{"formula": "CoTiSi", "sg": "P4/nmm", "case": "neutral vacant Co site (VCo), 24-atom supercell", "xc": "PBEsol", "electronic DOS in a window of about ±0.4 eV centered on the Fermi energy [states/eV per atom]": 0.777}
{"formula": "TiTe2 (titanium(IV) telluride)", "sg": "P63mc", "case": "nanosheet, 4L", "xc": "HSE12s+SOC", "calculated band gap E_g [eV]": 0.00, "experimental value": "bulk TiTe2 (P-3m1): band gap 0 eV (metallic, no gap)"}
{"formula": "ZnCuSrGe2", "sg": "P4/nmm", "case": "(100) facet, d_slab = 6.4 Å", "xc": "HSE03", "electron work function [eV]": 3.88}
{"formula": "InAgSeTe", "sg": "Cc", "case": "(010) facet, d_slab = 8.8 Å", "xc": "sX-LDA", "ionisation energy [eV]": 6.02}
{"formula": "Zr3ScY2N6", "sg": "C2/m", "case": "neutral Zr antisite on the Y site (ZrY), 36-atom supercell", "xc": "HISS", "electronic DOS in a window of about ±0.4 eV centered on the Fermi energy [states/eV per atom]": 0.188}
{"formula": "BiSn2Cu3", "sg": "P63/mmc", "case": "(10-10) facet, d_slab = 7.3 Å", "xc": "r2SCAN", "specific surface energy [J m⁻²]": 0.61}
{"formula": "Ni2SiO4 (dinickel orthosilicate)", "sg": "Fd-3m", "case": "substitutional Pt on the Ni site (PtNi), 1 in every 8 substituted", "xc": "r²SCAN+rVV10", "net magnetic moment of the simulation cell (spin only) [μB]": 14, "maximum atom-resolved spin moment [μB]": 1.668}
{"formula": "Sn5Ag", "sg": "Cmmm", "case": "(100) facet, d_slab = 7.5 Å", "xc": "GAM", "electron work function [eV]": 3.71}
{"formula": "Zn4Cu2Mg", "sg": "I4/mmm", "case": "(100) facet, d_slab = 9.5 Å", "xc": "PET-OMat-S (machine-learned potential)", "specific surface energy [J m⁻²]": 1.09}
{"formula": "FeHfB4", "sg": "Cmmm", "xc": "MACE-MPA-0 (machine-learned potential)", "G_H [GPa]": 193.0, "Young's modulus E in the Hill approximation [GPa]": 477.3, "Poisson's ratio ν_H in the Hill approximation": 0.237, "longitudinal wave velocity of the polycrystalline aggregate [km s⁻¹]": 7.876, "transverse wave speed c_T in a polycrystalline solid [km s⁻¹]": 4.626, "Debye temperature from elastic constants [K]": 747.5}
{"formula": "monoclinic barium bismuth oxide", "sg": "C2/m", "xc": "TASK", "calculated width of the largest electronic gap close to E_F [eV]": 0.731, "calculated HOMO-LUMO gap [eV]": 0.731}
{"formula": "AlMo4Nb2Ti", "sg": "R-3m", "case": "(10-10) facet, d_slab = 3.9 Å", "xc": "r2SCAN", "average nearest-neighbor distance [Å]": 2.480, "slab thickness d between the centres of the outermost atoms [Å]": 3.156, "minimum atomic pair distance r_min [Å]": 2.283}
{"formula": "CoFe14Si", "sg": "Cmmm", "case": "neutral Si antisite on the Fe site (SiFe) (site 3 of 6), pure-element reservoirs, 32-atom supercell", "xc": "PBEsol", "E_f [eV]": -1.34}
{"formula": "ZnN4H8Cl2", "sg": "C2/m", "xc": "GW (G₀W₀@r²SCAN)", "calculated width of the largest electronic gap close to E_F [eV]": 7.146, "calculated HOMO-LUMO gap [eV]": 7.146}
{"formula": "alpha-AgGaO2", "sg": "R-3m", "case": "Bi substituting for Ag, 1 in 13", "xc": "TASK", "net magnetic moment of the simulation cell (spin only) [μB]": 2, "maximum atom-resolved spin moment [μB]": 0.581}
{"formula": "InZnAuSc", "sg": "F-43m", "case": "substitutional Hg on the Zn site (HgZn), 1 in every 8 substituted", "xc": "r²SCAN+SOC", "electronic DOS in a window of about ±0.4 eV centered on the Fermi energy [states/eV per atom]": 0.328}
{"formula": "Be2Zn3SSe4", "sg": "I-4m2", "case": "(100) surface, 5.7 Å film", "xc": "SevenNet-l3i5 (machine-learned potential)", "specific surface energy [J m⁻²]": 0.39}
{"formula": "anticotunnite dimagnesium silicide", "case": "(001) facet, d_slab = 4.0 Å", "xc": "r²SCAN+D4", "ionisation energy [eV]": 3.01}
{"formula": "orthorhombic caesium permanganate", "case": "(001) facet, d_slab = 11.9 Å", "xc": "HSE06", "average nearest-neighbor distance [Å]": 1.842, "slab thickness d between the centres of the outermost atoms [Å]": 11.14, "minimum atomic pair distance r_min [Å]": 1.570}
{"formula": "InCuAg4", "sg": "Amm2", "case": "(010) facet, d_slab = 5.9 Å", "xc": "HSE06", "calculated band gap E_g [eV]": 0.00}
{"formula": "ZnPd3Mg2", "sg": "P4/mmm", "xc": "PBEsol", "bulk modulus B [GPa]": 122}
{"formula": "PdV", "sg": "P4/nmm", "case": "(100) facet, d_slab = 4.6 Å", "xc": "HSE06", "remark": "doubtful", "electron work function [eV]": 4.08}
{"formula": "MgCd2Te3", "sg": "Cc", "case": "Ag substituting for Cd (site 2 of 2), 1 in 12", "xc": "PBEsol", "calculated width of the largest electronic gap close to E_F [eV]": 1.136, "calculated HOMO-LUMO gap [eV]": 0.000}
{"formula": "CsK2Br3", "sg": "Immm", "case": "(010) surface, 6.9 Å film", "xc": "HSE06", "calculated band gap E_g [eV]": 5.37}